Computed values

When HgO2 (space group Pa-3, no. 205) is calculated with PBE+D3(BJ), the min. optical phonon freq. at Γ (imag. as negative) is 40.60 1/cm.
When P2S3 (space group C2/m, no. 12) is calculated with PBE+D3(BJ), the min. optical phonon freq. at Γ (imag. as negative) is 59.17 1/cm.
When WNbSiGe (space group Pmm2, no. 25) is calculated with PET-OMAD-S (machine-learned potential), the min. optical phonon freq. at Γ (imag. as negative) is 84.17 1/cm.
When Ca2CuAsO4 (space group P4/mmm) is calculated with MACE-MPA-0 (machine-learned potential), the min. optical phonon freq. at Γ (imag. as negative) is -286.6 1/cm.
We ran SevenNet-l3i5 (machine-learned potential) on In4NSb3 (space group P-4m2, no. 115) and found that its min. optical phonon freq. at Γ (imag. as negative) is 31.61 1/cm.
When Sn2GeSe6 (space group P-31m, no. 162) ((0001) biaxial strain, ε = -1.2%) is calculated with MACE-MPA-0+D3(BJ) (machine-learned potential), the min. optical phonon freq. at Γ (imag. as negative) is 37.12 1/cm.
We ran EAM (force field) on Co2NiAl (space group Pmmm) (remark: doubtful: it relaxed to a cell whose proportions differ from the given one's by over 8%) and found that its min. optical phonon freq. at Γ (imag. as negative) is 109.7 1/cm.
When beta-Ge3N4 (space group P6_3/m, no. 176) ((0001) biaxial strain, ε = +1%) is calculated with PBE, the min. optical phonon freq. at Γ (imag. as negative) is 105.6 1/cm, the ε∞ (isotropic average) is 5.349 and the direction-averaged n(0) is 2.313. When unstrained Ge3N4 (Fd-3m) is measured, the refractive index is 2.4 (Brillouin scattering combined with laser ultrasonics).
When NaSrP (space group P-62m, no. 189) ((0001) biaxial strain, ε = -1%) is calculated with PET-MAD-S 1.6 (machine-learned potential), the min. optical phonon freq. at Γ (imag. as negative) is 91.70 1/cm.
When HfTiS4 (space group I4_1/amd, no. 141) is calculated with MACE-MPA-0+D3(BJ) (machine-learned potential), the min. optical phonon freq. at Γ (imag. as negative) is -36.40 1/cm.
We ran PBEsol on γ-TiH (space group P4_2/mmc, no. 131) ((001) biaxial strain, ε = +2.4%) and found that its min. optical phonon freq. at Γ (imag. as negative) is 192.4 1/cm.
We ran PBE on pyrite-type MgTe2 ((111) biaxial strain, ε = -0.75%) and found that its min. optical phonon freq. at Γ (imag. as negative) is 55.31 1/cm.
We ran r2SCAN on InGaP2 (space group P3m1, no. 156) ((0001) biaxial strain, ε = -4.5%) and found that its min. optical phonon freq. at Γ (imag. as negative) is 44.12 1/cm.
We ran PBE on Mg4ZrN4 (space group P-43m, no. 215) ((001) biaxial strain, ε = +1%) and found that its min. optical phonon freq. at Γ (imag. as negative) is 197.0 1/cm and its ε∞ (isotropic average) is 5.880.
We ran r2SCAN on PtO (space group P4_2/mmc, no. 131) (lattice parameters set to PdO values) and found that its min. optical phonon freq. at Γ (imag. as negative) is 138.4 1/cm.
We ran PET-MAD-S 1.6 (machine-learned potential) on Ta3VS10 (space group Pm, no. 6) (remark: doubtful: it relaxed to a cell whose proportions differ from the given one's by over 8%) and found that its min. optical phonon freq. at Γ (imag. as negative) is 24.89 1/cm.
When TaMoC2 (space group P-3m1, no. 164) is calculated with PET-OMAD-S (machine-learned potential), the min. optical phonon freq. at Γ (imag. as negative) is 145.9 1/cm.
When GeSi2 (space group P-3m1, no. 164) (+2.4% [1-100] uniaxial strain, lateral dimensions fixed) is calculated with PBEsol, the min. optical phonon freq. at Γ (imag. as negative) is 69.27 1/cm.
We ran PBEsol on HfGeTi2O8 (space group P2, no. 3) (lattice parameters set to HfZrTi2O8 values) and found that its min. optical phonon freq. at Γ (imag. as negative) is 73.53 1/cm, its ε∞ (isotropic average) is 5.434 and its direction-averaged n(0) is 2.331.
When GaAl2Sb3 (space group P3m1, no. 156) is calculated with PBEsol, the min. optical phonon freq. at Γ (imag. as negative) is 42.80 1/cm.
We ran MACE-MPA-0 (machine-learned potential) on CdMnGeO4 (space group Imma) and found that its min. optical phonon freq. at Γ (imag. as negative) is 74.22 1/cm.
We ran PET-OMat-S (machine-learned potential) on TlCuTiN2 (space group P-4m2, no. 115) and found that its min. optical phonon freq. at Γ (imag. as negative) is 36.89 1/cm.
We ran SevenNet-0 (machine-learned potential) on HfZrGe2O8 (space group I-4) and found that its min. optical phonon freq. at Γ (imag. as negative) is 128.5 1/cm.
We ran PBE on wurtzite MgTe and found that its min. optical phonon freq. at Γ (imag. as negative) is 39.32 1/cm.
When InSc2BN4 (space group Cm) is calculated with MACE-MPA-0 (machine-learned potential), the min. optical phonon freq. at Γ (imag. as negative) is -501.5 1/cm.
We ran LDA on CdZnHg2Te4 (space group P-42m, no. 111) (under uniaxial strain of +3% in the [001] direction) and found that its min. optical phonon freq. at Γ (imag. as negative) is 22.16 1/cm.
We ran Stillinger-Weber (force field) on CdZnS2 (space group P-4m2, no. 115) (lattice parameters set to CdZnSe2 values) and found that its min. optical phonon freq. at Γ (imag. as negative) is 137.4 1/cm.
When Fe6GeSi (space group P4/mmm, no. 123) is calculated with PET-OMat-S (machine-learned potential), the min. optical phonon freq. at Γ (imag. as negative) is 148.8 1/cm.
We ran MACE-MPA-0 (machine-learned potential) on Co2AgCu2 (space group R-3m, no. 166) and found that its min. optical phonon freq. at Γ (imag. as negative) is 51.71 1/cm.
We ran PET-OMat-S (machine-learned potential) on EuPbTe2 (space group R-3m, no. 166) and found that its min. optical phonon freq. at Γ (imag. as negative) is 45.86 1/cm.
We ran PBEsol on theta-TaN ((0001) biaxial strain, ε = +1%) and found that its min. optical phonon freq. at Γ (imag. as negative) is 520.5 1/cm.
We ran PBEsol on ZrSiO4 (space group F-43m) and found that its min. optical phonon freq. at Γ (imag. as negative) is 49.18 1/cm.